First-principles data

compound	space group	system	theory	remark	result	experimental value
rhombohedral InBP2	R3m	-	DFT-PBE	-	volume 18.6 Å^3/atom	-
orthorhombic TaWO5	Amm2	-	DFT-PBE	-	mean density of states in a window of roughly ±0.2 eV centred on EF 0.436 states/eV per atom	-
orthorhombic SiGe	Pmma	-	Tersoff (force field)	without LO-TO splitting	highest-frequency Γ mode without LO–TO splitting 511 1/cm	Si0.5Ge0.5 (diamond-type random alloy, Fd-3m): highest zone-centre phonon = 490 cm⁻¹ (film, 300 K, Raman scattering)
TaMoS3Se	P3m1	+1% biaxial strain in the (0001) plane, other dimensions held	rev-vdW-DF2	-	mean density of states in a window of roughly ±0.2 eV centred on EF 0.449 states/eV per atom	-
trigonal MoSiC2	P3m1	+1.5% uniaxial strain along [0001]	DFT (r2SCAN)	-	a-axis length 3.101 Å; unit-cell edge length c 5.626 Å; ρ 5.246 g/cm3; average distance from each atom to its closest neighbor 1.937 Å; d_min(Mo–first shell) 2.027 Å; d_max from Mo to its first coordination shell 2.139 Å	-
cubic RhSb3	Im-3	-2.4% biaxial strain in the (001) plane	revTPSS	-	volume 23.9 Å^3/atom	unstrained RhSb3 (Im-3): volume = 24.59 Å³/atom (diffraction)
hexagonal InAlS3	P6_3/mmc	-1% uniaxial strain along [11-20]	DFT-PBEsol	-	unit-cell edge length c 15.22 Å; ρ 3.882 g/cm3; average distance from each atom to its closest neighbor 2.412 Å; d_min(S–first shell) 2.267 Å; d_max from S to its first coordination shell 2.658 Å; ⟨ε⊥⟩ 0.372 %	-
CdCoBr4	-	isolated sheet, +1% biaxial strain in its plane	DFT (r2SCAN)	-	magnetization M 0.50 μB/atom	-
cubic LiNbO3	-	-	GW (G0W0 from LDA)	-	calculated Eg 2.78 eV	LiNbO3 (R3c): band gap = 4.0 eV (approximate)
orthorhombic SnGeSe2	Pmn2_1	-	hybrid DFT (HSE06)	-	calculated direct band gap 1.188 eV	-
triclinic Ca2Mn7F18	P-1	-	DFT (r2SCAN)	-	largest local spin magnetic moment μ_spin 4.620 μ_B	-
tetragonal SbO2	P4_2/mnm	-	TPSS	-	calculated Eg 0.00 eV	SbO2 (Pna21): band gap = 3.26 eV (powder, UV-vis absorption at room temperature)
WSe2	-	sheet	DFT-PBE	-	ionisation energy 5.10 eV	-
rhombohedral Sr3Mn10O17	R-3m	-	DFT (r2SCAN)	-	magnetization M 1.40 μB/atom	-
hexagonal Y2InGaO6	P-6m2	at 6 GPa	HSE06@PBE	-	calculated Eg 3.89 eV	-
rhombohedral HfZrC2	R-3m	-	DFT-PBE	-	mean density of states in a window of roughly ±0.2 eV centred on EF 0.145 states/eV per atom	-